Computed values

We ran r2SCAN+U on MnPd2O6 (Pm) (remark: the magnetic order is undecided) and found that its largest atomic moment is 2.75 μB, its magnetisation is 0.36 T and its lead of parallel spins over the best other order is 0.0 meV per magnetic atom.

When β-V2Mn2O7 (C2/m) is calculated with PBE+U, the formation energy is -2.4 eV/atom.

When Tc2OsC (P-3m1) is calculated with r²SCAN, the net magnetic moment is 0.0 μB/atom.

We ran GGA-PBEsol on MnTiH4 (P4/mmm) and found that its density is 4.81 g/cm³ and its states at Fermi level is 0.31 per eV per atom.

We ran r2SCAN+rVV10 on MnSI (Pmmn) and found that its formation energy is -0.7 eV/atom.

When HS2O3Cl3 (P1) is calculated with r2SCAN+rVV10, the density is 2.11 g/cm³, the energy above competing phases is 233 meV/atom and the cohesive energy is 2.95 eV/atom.

When K2As (Immm) is calculated with HSE06, the net magnetic moment is 0.0 μB/atom.

When BeSe (P63/mmc) is calculated with diffusion Monte Carlo on cohesion (with LDA's fixed nodes, against r2SCAN), the correction by diffusion Monte Carlo to the cohesive energy is -0.17 eV per atom.

When P4N2H4S4 (P1) is calculated with HSE06, the calculated least direct gap is 3.28 eV.

We ran r²SCAN on Ni3Nb2Si (P63/mmc) and found that its density is 8.35 g/cm³, its energy above competing phases is 6 meV/atom, its cohesive energy is 5.75 eV/atom and its states at Fermi level is 0.59 per eV per atom.

When LiGdIn (P63/mmc) is calculated with r²SCAN, the shear modulus is 28.7 GPa and the Young's modulus is 71 GPa.

When Rh3Th2Ge5 (Ibam) is calculated with r²SCAN, the density is 10.21 g/cm³, the energy above competing phases is -41 meV/atom, the cohesive energy is 5.63 eV/atom and the states at Fermi level is 0.25 per eV per atom.

We ran PBE force theorem, mean field on MnAl2O4 spinel (Fd-3m) (transition: Néel) and found that its mean-field Néel temperature by the force theorem is 191 K.

When Be5Sc (P6/mmm) is calculated with r²SCAN, the net magnetic moment is 0.0 μB/atom.

When BaGeOsO6 (P312) is calculated with r²SCAN, the volume is 15 Å³/atom.

We ran r²SCAN on PdAuSb4 (P21/c) and found that its volume is 24 Å³/atom.

When FeRbCl4 (Cc) is calculated with r2SCAN+U+rVV10, the largest atomic moment is 3.90 μB, the magnetisation is 0.00 T and the lead of parallel spins over the best other order is -0.8 meV per magnetic atom.

We ran r²SCAN on Ni3KAs2 (C2/m) and found that its density is 5.73 g/cm³, its energy above competing phases is 29 meV/atom, its cohesive energy is 3.79 eV/atom and its states at Fermi level is 0.58 per eV per atom.

We ran r²SCAN on RbO3 (Amm2) and found that its net magnetic moment is 0.0 μB/atom.

When MnO2 (R-3m) is calculated with GGA-PBE, the net magnetic moment is 0.0 μB/atom.

We ran r²SCAN on BiTl5O4 (P-1) (spin-paired calculation) and found that its volume is 24 Å³/atom.

We ran r2SCAN+rVV10 on RbRuOF4 (C2/m) and found that its shear modulus is 29 GPa and its Young's modulus is 72 GPa.

In the lab, GeAs (monoclinic layered, C2/m) shows a band gap of 0.8 eV (single crystal, 77 K, scanning tunnelling spectroscopy). We ran HSE06 on GeAs (P63mc) and found that its calculated band gap is 0.1 eV.

When CrInO3 (R3c) is calculated with r2SCAN+U+rVV10 (remark: the magnetic order is undecided), the net magnetic moment is 0.6 μB/atom.